DFT results

crystal & symmetry & case & observed & theory & result \\
\hline
AlB₂As₃ & P3m1 & - & - & r²SCAN & unit-cell edge length a 3.579 Å; cell parameter along the c axis 8.992 Å \\
Cu2MnSiSe4 & Pmn21 & - & - & r²SCAN & unit-cell edge length a 7.906 Å; lattice parameter b 6.755 Å; cell parameter along the c axis 6.497 Å \\
B₅P₂AsSb₂ & C2 & - & - & r²SCAN & unit-cell edge length a 10.86 Å; lattice parameter b 4.866 Å; cell parameter along the c axis 7.677 Å \\
Li₂MgGeS₄ & I4̄ & - & - & HSE06 & unit-cell edge length a 5.622 Å; cell parameter along the c axis 10.59 Å \\
CuBS2 & I-42d & Nb substituting for Cu, 1 in 10 & - & r²SCAN & unit-cell edge length a 5.007 Å; cell parameter along the c axis 9.109 Å; average distance from the dopant site to its 4 nearest neighbors 2.348 Å; relative change in volume per atom 1.512 % \\
Hf3ZrCN3 & Pm-3m & As substituting for N, 1 in 12 & - & r²SCAN & unit-cell edge length a 4.625 Å; average distance from the dopant site to its 6 nearest neighbors 2.480 Å; relative change in volume per atom 4.266 % \\
ordered In₀.₂₅Al₀.₇₅Sb & Cm & - & - & HSE06 & unit-cell edge length a 14.68 Å; lattice parameter b 4.425 Å; cell parameter along the c axis 7.670 Å; volumetric mass density 4.621 g/cm³; avg. NN distance rNN 2.684 Å; ∠(a, c) of the conventional cell 99.99 degrees \\
MnCu₂Ga & Fm3̄m & Co incorporated on the Mn sublattice (Co_Mn), on 1 of 8 sublattice sites & - & PBEsol & unit-cell edge length a 5.831 Å; average distance from the dopant site to its 8 nearest neighbors 2.505 Å; relative change in volume per atom -0.615 % \\
Ni₂FeTaO₆ & R3 & S incorporated on the O sublattice (S_O) (site 1 of 2), on 1 of 24 sublattice sites & - & r²SCAN & unit-cell edge length a 5.111 Å; cell parameter along the c axis 14.16 Å; average distance from the dopant site to its 4 nearest neighbors 2.251 Å; relative change in volume per atom 2.970 % \\
Mn₂CoAl₃ & P4/mmm & - & - & PBEsol & unit-cell edge length a 2.767 Å; cell parameter along the c axis 9.592 Å \\
Rb₂PdAgF₆ & I4/mmm & - & - & PBEsol & unit-cell edge length a 6.112 Å; cell parameter along the c axis 8.649 Å \\
Zr₃Fe & Cmcm & - & a = 3.322, b = 10.973, c = 8.822 Å (polycrystal, powder XRD, on the paper's own axes) & r²SCAN & unit-cell edge length a 3.252 Å; lattice parameter b 10.93 Å; cell parameter along the c axis 8.978 Å \\
NbRu₂Al & Fm3̄m & Mn incorporated on the Al sublattice (Mn_Al), on 1 of 8 sublattice sites & - & r²SCAN & unit-cell edge length a 6.159 Å; average distance from the dopant site to its 8 nearest neighbors 2.686 Å; relative change in volume per atom 0.230 % \\
chalcopyrite AgInS2 & I-42d & Ir substituting for In, 1 in 8 & - & r²SCAN & unit-cell edge length a 5.913 Å; cell parameter along the c axis 11.02 Å; average distance from the dopant site to its 4 nearest neighbors 2.278 Å; relative change in volume per atom -2.194 % \\
tellurium trioxide (TeO$_{3}$) & R-3c, rhombohedral & Au replacing Te, x_Au = 12.5% & - & r²SCAN & unit-cell edge length a 4.931 Å; cell parameter along the c axis 13.11 Å; average distance from the dopant site to its 6 nearest neighbors 1.984 Å; relative change in volume per atom -0.326 % \\
MgIrZn2 & I4/mmm & Rh substituting for Ir, 1 in 9 & - & r²SCAN & unit-cell edge length a 3.800 Å; cell parameter along the c axis 7.921 Å; average distance from the dopant site to its 12 nearest neighbors 2.727 Å; relative change in volume per atom -0.037 % \\
Y2Sc2BBr5 & C2/m & - & - & r²SCAN & unit-cell edge length a 17.33 Å; lattice parameter b 3.810 Å; cell parameter along the c axis 8.123 Å \\
BaPd₂GeAs & I4/mmm & - & - & r²SCAN & unit-cell edge length a 4.448 Å; cell parameter along the c axis 21.30 Å \\
In4Al4P3As5 & Cm & Cd substituting for In (site 2 of 4), 1 in 8 & - & r²SCAN & unit-cell edge length a 13.59 Å; lattice parameter b 4.061 Å; cell parameter along the c axis 14.37 Å; average distance from the dopant site to its 4 nearest neighbors 2.615 Å; relative change in volume per atom -0.189 % \\
SrMg₂Sn₂ & P4/nmm & - & - & r²SCAN & unit-cell edge length a 4.790 Å; cell parameter along the c axis 12.16 Å \\
MgLuAlO4 & R3m & - & - & r²SCAN & unit-cell edge length a 3.350 Å; cell parameter along the c axis 24.75 Å \\
Zn (zinc) & C2/m & - & - & r²SCAN & unit-cell edge length a 13.44 Å; lattice parameter b 7.760 Å; cell parameter along the c axis 9.628 Å \\
Ca2AgGa3Al4 & C222 & - & - & r²SCAN & unit-cell edge length a 5.996 Å; lattice parameter b 5.998 Å; cell parameter along the c axis 11.10 Å \\
HfSn₄Se₁₀ & P3̄m1 & I incorporated on the Se sublattice (I_Se) (site 3 of 5), on 1 of 30 sublattice sites & - & r²SCAN+D3(BJ) & unit-cell edge length a 3.822 Å; cell parameter along the c axis 31.49 Å; average distance from the dopant site to its 3 nearest neighbors 3.061 Å; relative change in volume per atom 1.708 % \\